First-principles data

We ran DFT (PBE) on α-alane (aluminum trihydride) and found that its mean atomic volume is 8.6 Å³ per atom. In experiments on AlH3 (Pnnm), the volume is 9.52 Å³/atom (293 K, diffraction).
When C in Ia-3 is calculated with DFT (PBEsol), the mean atomic volume is 5.5 Å³ per atom. As measured, C (Fd-3m) has a volume of 5.67 Å³/atom (293 K, diffraction).
When ordered Cs0.25Rb0.75F in Pm-3m, no. 221 is calculated with DFT (r2SCAN), the mean atomic volume is 23.7 Å³ per atom.
We ran DFT (PBE) on PbGeSi6C6Sn2 in Pm, no. 6 and found that its mean atomic volume is 15.2 Å³ per atom.
We ran DFT (PBE) on orthorhombic osmium diboride in Pmmn, no. 59 and found that its mean atomic volume is 9.3 Å³ per atom. As measured, it has a volume of 9.18 Å³/atom (diffraction).
When MoSeTe in R3m, no. 160 is calculated with PET-OMAD-S+D3(BJ) (machine-learned potential), the mean atomic volume is 20.6 Å³ per atom.
When Hf6Co3NiSi6 in Cm, no. 8 is calculated with DFT (r2SCAN), the mean atomic volume is 15.0 Å³ per atom.
When NaLiNb2O6 in C2/c is calculated with DFT (PBEsol), the mean atomic volume is 13.1 Å³ per atom.
We ran DFT (r2SCAN) on TiLi in Pm-3m, no. 221 (remark: doubtful) and found that its mean atomic volume is 16.5 Å³ per atom.
We ran DFT (PBEsol) on Ga3AlAs4 in R3m and found that its mean atomic volume is 22.7 Å³ per atom.
When In4TeSSe2 in Cm, no. 8 is calculated with PET-OMat-S+D3(BJ) (machine-learned potential), the mean atomic volume is 30.1 Å³ per atom.
When TiVO4 in P-421m, no. 113 is calculated with DFT (PBEsol), the mean atomic volume is 10.0 Å³ per atom.
When ordered MoAs1.5P0.5 in Cm, no. 8 is calculated with PET-MAD-S 1.6 (machine-learned potential), the mean atomic volume is 16.6 Å³ per atom.
We ran DFT (LDA) on ScNbO4 in Pc and found that its mean atomic volume is 10.4 Å³ per atom.
We ran SevenNet-l3i5 (machine-learned potential) on MgCd2O3 in Cm, no. 8 and found that its mean atomic volume is 15.4 Å³ per atom.
When ordered CaTe0.5Se0.5 in P4/mmm, no. 123 is calculated with DFT (LDA), the mean atomic volume is 27.5 Å³ per atom.